Computed values

In the lab, CaGeO3 (Pnma) shows a volume of 10.32 Å³/atom (diffraction).
Q: What does r2SCAN+U give for CaGeO3 perovskite (space group Pnma, No. 62)?
A: The atomic volume is 10.4 Å^3/atom.

Q: What does r²SCAN give for V5Ga2C3 (space group R-3m, No. 166)?
A: The atomic volume is 11.2 Å^3/atom.

Task: estimate the GGA-PBEsol result for CoV2Se4 (space group C2/m, No. 12).
Answer: atomic volume 16.0 Å^3/atom

As measured, CaMoO4 (I41/a) has a volume of 12.98 Å³/atom (diffraction).
Task: estimate the r²SCAN result for CaMoO4 (space group P4/nbm).
Answer: atomic volume 12.8 Å^3/atom